Calculated properties

With r2SCAN+U+rVV10, we obtain for Rb2MnICl3 in I4mm a volume per atom of 32 Å^3/atom.

Calculations on CuV2S4 in Fd-3m with GGA-PBE yield a volume per atom of 17 Å^3/atom.

With GGA-PBE, we obtain for orthorhombic OsGa₂ in Fddd a volume per atom of 15 Å^3/atom.

With GGA-PBE, we obtain for tetragonal K₄Li₂Y₃H₁₀ in I4/mmm a volume per atom of 19 Å^3/atom.

Calculations on tetragonal Sc₂ZnSi₂ in P4/mbm with r2SCAN meta-GGA yield a volume per atom of 17 Å^3/atom.

With r2SCAN meta-GGA, we obtain for YBCO (Ba2YCu3O7) a volume per atom of 13 Å^3/atom. Experiment gives it a volume of 13.30 Å³/atom (diffraction).

With r2SCAN meta-GGA, we obtain for tetragonal Mo₅As₄ in I4/m a volume per atom of 17 Å^3/atom.

Calculations on orthorhombic Lu(CN₂)F in Pmmm with r2SCAN meta-GGA yield a volume per atom of 16 Å^3/atom.

With GGA-PBE, we obtain for trigonal HfNb₃C₂Te₄ in P3̄m1 a volume per atom of 22 Å^3/atom.

With HSEsol, we obtain for KLiMgTe2 in I-4m2 a volume per atom of 30 Å^3/atom.

Calculations on trigonal NaBeAlF₆ in P3̄1c with r2SCAN meta-GGA yield a volume per atom of 10 Å^3/atom.

With r2SCAN+rVV10, we obtain for tetragonal PaPS in I4/mmm a volume per atom of 19 Å^3/atom.

Calculations on hexagonal LuNi₄C in P6/mmm with r2SCAN meta-GGA yield a volume per atom of 12 Å^3/atom.

Calculations on triclinic ReTcTe₄ in P1̄ with r2SCAN+rVV10 yield a volume per atom of 26 Å^3/atom.

Calculations on Zr2Ni21B6 in Fm-3m with r2SCAN meta-GGA yield a volume per atom of 10 Å^3/atom. Experimentally, it has a volume of 10.35 Å³/atom (diffraction).

With r2SCAN+rVV10, we obtain for cubic Cs₂LiGdCl₆ in Fm3̄m a volume per atom of 28 Å^3/atom.

Calculations on trigonal NaCu₄S₄ in P3̄m1 with r2SCAN+rVV10 yield a volume per atom of 17 Å^3/atom.

With r2SCAN meta-GGA, we obtain for monoclinic Pd₂F₅ in C2 a volume per atom of 13 Å^3/atom.

Calculations on tetragonal SbCl₄F in I4̄ with r2SCAN+D4 yield a volume per atom of 27 Å^3/atom.

Calculations on monoclinic Fr₂TlScCl₆ in P2₁ with HSEsol yield a volume per atom of 35 Å^3/atom.

With r2SCAN meta-GGA, we obtain for hexagonal FeCo₃ in P6₃/mmc a volume per atom of 11 Å^3/atom.

With r2SCAN meta-GGA, we obtain for FeTaO4 in C2/m a volume per atom of 13 Å^3/atom.

Calculations on orthorhombic Ba₃FeO₅ in Fmmm with r2SCAN+U yield a volume per atom of 17 Å^3/atom.

With r2SCAN meta-GGA, we obtain for tetragonal WMnB in P4/mbm (ISPIN = 1) a volume per atom of 10 Å^3/atom.

With r2SCAN+U, we obtain for trigonal RbCr(SO₄)₂ in P3̄ a volume per atom of 14 Å^3/atom.

With HSE06 hybrid DFT, we obtain for tetragonal RbNaPdH₂ in P4/nmm a volume per atom of 20 Å^3/atom.

Calculations on ilmenite-type NaMnCl₃ with r2SCAN+rVV10 yield a volume per atom of 23 Å^3/atom. In experiments on it, the volume is 23.36 Å³/atom (diffraction).

Calculations on monoclinic CuTe₂Cl in P2₁/c with GGA-PBE yield a volume per atom of 31 Å^3/atom. Experiment gives it a volume of 27.39 Å³/atom (diffraction).

With GGA-PBE, we obtain for tetragonal CrPt₄AuZn₄ in P4mm a volume per atom of 15 Å^3/atom.

With r2SCAN+U, we obtain for tetragonal K₂U₃O₁₀ in I4/mmm a volume per atom of 15 Å^3/atom.

With r2SCAN+U, we obtain for RbCrO2 in I-42d a volume per atom of 16 Å^3/atom.

Calculations on cubic SrNiO₃ in Pm3̄m with r2SCAN+U yield a volume per atom of 11 Å^3/atom.